Calculated properties

Calculations on rhombohedral CuIn$_4$P$_4$Se [R3m] with PBEsol yield a cell volume per atom of 24.2 A^3/atom.
Calculations on orthorhombic La$_2$PtAl [Amm2] with HSE06 yield a calculated VBM–CBM gap of 0.00 eV.
With r2SCAN+SOC, we obtain for IrIn6 [P4/mmm] a cell volume per atom of 24.1 A^3/atom.
Calculations on tetragonal BaAu$_2$BAs [I4mm] with PET-OMat-S (machine-learned potential) yield a C44 of 7.48 GPa, a Poisson's ratio (Voigt–Reuss–Hill average) of 0.386, a longitudinal wave speed c$_L$ in a polycrystal of 2.901 km/s, a transverse elastic wave velocity in the polycrystal of 1.252 km/s and a Θ$_D$ (elastic) of 145.7 K.
Calculations on rhombohedral Cd$_4$SSe$_3$ [R3m] with mBJ yield a calculated VBM–CBM gap of 1.95 eV.
Calculations on Ge2Sn5Si [Cmm2] (-3% biaxial strain in the (001) plane) with r2SCAN yield a lattice parameter a of 4.255 angstrom, a b of 10.78 angstrom, a unit-cell edge length c of 10.68 angstrom, a mass density of 5.199 g/cm³, a mean nearest-neighbor separation of 2.590 angstrom and a smallest first-neighbour distance of silicon of 2.589 angstrom.
Experimentally, BiF3 (Fm-3m) has a volume of 12.10 Å³/atom (295 K, diffraction). With rVV10, we obtain for orthorhombic bismuth trifluoride [Cmcm] (remark: doubtful: two programs disagree under rVV10) a cell volume per atom of 13.9 A^3/atom.
With HSE06, we obtain for tetragonal CaNiAgSi$_2$ [I-4m2] a cell volume per atom of 17.1 A^3/atom.